Simulation summary

According to LDA, BiGe2InTe5 (space group P3m1, #156) has an atomic volume of 28 Å3/atom.
At the PBE level, K2RuCl3Br3 (space group R3m, #160) shows an atomic volume of 30 Å3/atom.
At the PBEsol level, Ge2ZrNbO6 (space group Pmm2, #25) shows an atomic volume of 13 Å3/atom.
At the MS2 level, Ge4Si3C (space group P3m1, #156) shows an atomic volume of 19 Å3/atom.
At the MACE-MPA-0 (machine-learned potential) level, Ba2RuPbO6 (space group P4/mmm) shows an atomic volume of 15 Å3/atom.
At the rVV10 level, SrSnBr4 (space group P4/nmm) (at 1 GPa) shows an atomic volume of 30 Å3/atom.
At the PW91 level, LiScNb2O6 (space group P4/mmm, #123) shows an atomic volume of 13 Å3/atom.
At the r2SCAN level, face-centered cubic Au shows an atomic volume of 18 Å3/atom. As measured, Au (Fm-3m) has a volume of 16.96 Å³/atom (diffraction).
At the PET-OMat-S (machine-learned potential) level, beta-NaS (space group P6_3/mmc, #194) ((0001) plane strained biaxially by -0.5%) shows an atomic volume of 22 Å3/atom. Experimentally, unstrained NaS (R-3m) has a volume of 26.23 Å³/atom (diffraction).
According to MACE-MPA-0 (machine-learned potential), BaSrTi2O6 (space group Imm2, #44) ((001) plane strained biaxially by -1.5%) has an atomic volume of 13 Å3/atom.
According to MACE-MPA-0 (machine-learned potential), Pb2SnS3 (space group I4/mmm, #139) (at 1 gigapascals) has an atomic volume of 26 Å3/atom.
At the MACE-MPA-0 (machine-learned potential) level, TiSi2O6 (space group C2, #5) shows an atomic volume of 15 Å3/atom.